First-principles data

Compound & Symmetry & Case & measured & Functional & Remark & Calculated band gap [eV] \\
\hline
GaSc3O6 & R3 & (0001) in-plane biaxial strain of -0.5% & - & HSE06 & - & 6.2 \\
Ni3SnBi & P-6m2 & - & - & PBE & - & 0.0 \\
Li2SrGeS4 & I-42m & +1.6% biaxial strain in (001), no Poisson relaxation & unstrained Li2SrGeS4 (I-42m): band gap = 3.75 eV (powder, optical absorption edge) & PBE0@PBE & - & 3.9 \\
Ca2Mg4AsBi3 & Cm & - & - & SCAN & - & 0.7 \\
perovskite-type rubidium niobate & Amm2 & - & - & HSE06 & - & 3.5 \\
TlI-type silver chloride & Cmcm & - & AgCl (Fm-3m): band gap = 3.0 eV & PBE & - & 0.4 \\
ordered Hg0.25Mg0.75S0.75Se0.25 & P3m1 & - & - & PBE & - & 0.8 \\
Ba2ZnBi2 & Ibam & -3% biaxial strain in the (010) plane & - & HSE06@PBE & doubtful: the step to a band edge, which was taken from another method's bands, may not hold here & 0.5 \\
Ca2MnZnO6 & P4/mmm & - & - & LDA & - & 0.0 \\
trigonal GST-147 & - & - & GeSb4Te7 (amorphous): optical gap = 0.5 eV (film, optical transmission) & PBE & doubtful: the gap is so narrow that the bands may be crossed or inverted & 0.1 \\
InGaAlN3 & P3m1 & - & - & PBE0 & - & 2.6 \\
wurtzite copper(I) iodide & P63mc & -0.8% strain applied along the [0001] axis & unstrained CuI (F-43m): band gap = 2.95 eV (298 K) & B3LYP & - & 2.7 \\
InSb3Se2Te4 & - & 2D sheet, at the lattice parameters of BiSb3Se2Te4 & - & LDA & - & 0.4 \\
silver tetraiodomercurate (Ag2HgI4) & I-4 & - & Ag2HgI4 (I-4): band gap = 2.45 eV (nanostructure, diffuse reflectance) & GFN1-xTB (tight binding) & - & 3.3 \\
KMgAs & P4/nmm & +3% biaxial strain in the (100) plane & - & HSE06@PBE & - & 1.5 \\
MnFeIrNi5 & Pmm2 & - & - & PBE & - & 0.0 \\
SiGe & Pmma & - & Si0.5Ge0.5 (alloy, amorphous): optical gap = 1.45 eV (film, hydrogenated a-Si,Ge:H, about 50 at.% Ge, glow discharge, Tauc plot) & HSE06 & - & 0.9 \\
zinc pyrophosphate (Zn2P2O7) & C2/m & at the lattice parameters of Zn2As2O7 & - & HSE06@PBE & - & 4.7 \\
zinc-blende InP & F-43m & -1% biaxial strain in the (001) plane & unstrained InP (F-43m): band gap = 1.35 eV (300 K) & GW (G0W0@PBEsol) & - & 1.2 \\
strontium stannate (SrSnO3) & R-3 & at the lattice parameters of CdSnO3 & unstrained SrSnO3 (Pnma): band gap = 3.9 eV (powder, 295 K, UV-Vis-NIR reflectance) & HSE06@PBE & - & 5.0 \\
LiAg2Al & P4/mmm & - & - & r2SCAN & - & 0.0 \\
monoclinic silver carbonate & - & +2.4% shear, axes [100] and [010] & unstrained Ag2CO3 (monoclinic, P21/m): band gap = 2.5 eV & HSE06@PBE & - & 1.8 \\
SnFCl & P4/nmm & - & - & PW91 & - & 2.5 \\
bismuth oxyselenide (Bi2O2Se) & I4/mmm & [001] axis strained by +1.5%, remaining dimensions unchanged & - & r2SCAN+D4 & - & 0.7 \\
ordered Si0.125Ge0.875 & P-43m & (001) in-plane biaxial strain of -1.5% & - & B3PW91 & doubtful: the step to a band edge, which was taken from another method's bands, may not hold here & 1.1 \\
sodium hydride (NaH) & Fm-3m & - & - & HSE06@PBE & - & 4.9 \\
AgIn & P4/mmm & +1.2% biaxial strain in the (001) plane & - & PW91 & - & 0.0 \\
tetragonal lead titanate & - & (001) in-plane biaxial strain of -1% & - & B3LYP & - & 3.3 \\
rutile hafnium oxide & - & - & HfO2 (monoclinic, P21/c): band gap = 5.7 eV & HSE06@PBE & - & 5.8 \\
Ce3HfO8 & P4/mmm & - & - & r2SCAN & - & 2.2 \\
tetragonal PbVO3 & - & - & - & rev-vdW-DF2 & - & 0.3 \\
CsCu4Se3 & P4/mmm & - & - & revPBE & - & 0.0 \\